{"formula": "SnO", "sg": "Pmn21, #31", "case": "-1% uniaxial strain along [001]", "xc": "revPBE+D3(BJ)", "remark": "doubtful: it relaxed to a cell whose proportions differ from the given one's by over 8%", "directionally averaged hole effective mass (harmonic mean) [mₑ]": 1.013, "strain energy per atom [meV/atom]": 0.179, "uniaxial tensile stress (negative in compression) [GPa]": -0.316}
{"formula": "Ga6Te3Se2S", "case": "sheet, +2% biaxial strain in its plane", "xc": "DFT-PBE", "mean distance to the closest neighbouring atom [Å]": 2.520, "out-of-plane distance between the outermost atoms [Å]": 5.107, "distance from selenium to the closest atom in its first coordination shell [Å]": 2.504, "longest Se bond length in the first coordination shell [Å]": 2.563}
{"formula": "LiLaPbP2", "sg": "Pmmm, #47", "case": "-0.75% biaxial strain in the (001) plane", "xc": "DFT-PBE", "density of states N(E) averaged over approximately EF ± 0.2 eV [states/eV per atom]": 0.293, "average in-plane normal stress (+ tensile, − compressive) [GPa]": -1.102}
{"formula": "Ni3Si5Sb", "sg": "P3m1", "xc": "DFT (LDA)", "V/N [Å^3/atom]": 14.2}
{"formula": "Mg3SSe2", "sg": "P3m1, #156", "xc": "DFT-PBEsol", "elastic constant C13 [GPa]": 34.64, "elastic constant C33 [GPa]": 83.38, "elastic constant C44 [GPa]": 13.46, "polycrystalline Poisson's ratio ν (Hill average)": 0.358, "aggregate compressional wave velocity VP [km s⁻¹]": 4.957, "polycrystalline transverse sound velocity [km s⁻¹]": 2.331}
{"formula": "NiO2", "sg": "P63/mmc, #194", "xc": "r2SCAN+rVV10", "remark": "doubtful: it includes the strain energy of another functional's geometry", "relative energy vs. the I4/m polymorph [meV/atom]": -26.97}
{"formula": "w-BN", "xc": "HSEsol", "calculated direct band gap [eV]": 9.826, "experiment": "BN (hexagonal (layered), P63/mmc): smallest direct gap 6.42 eV (film, 300 K, photocurrent excitation spectroscopy)"}
{"formula": "PrCoB3C", "sg": "Pbam, #55", "xc": "DFT-PBE", "V/N [Å^3/atom]": 10.2}
{"formula": "In6Se7", "sg": "P21/m, #11", "xc": "DFT-r2SCAN", "V/N [Å^3/atom]": 26.4, "experiment": "In6Se7 (P21): volume 25.55 Å³/atom (diffraction)"}
{"formula": "RhCo", "sg": "P-6m2", "case": "+2% biaxial strain in the (0001) plane", "xc": "DFT-PBEsol", "remark": "without LO-TO splitting", "highest optical phonon frequency at Γ [cm⁻¹]": 278}
{"formula": "Zr2TiMoSe8", "sg": "P2/m", "case": "-1.5% uniaxial strain along [010]", "xc": "PBE+D3(BJ)", "strain energy per atom [meV/atom]": 1.706, "uniaxial tensile stress (negative in compression) [GPa]": -1.583}
{"formula": "ordered GaAs0.6Sb0.4", "sg": "R3m, #160", "case": "+3.6% biaxial strain in the (11-20) plane", "xc": "DFT-PBEsol", "out-of-plane strain normal to (11-20) [%]": -1.969}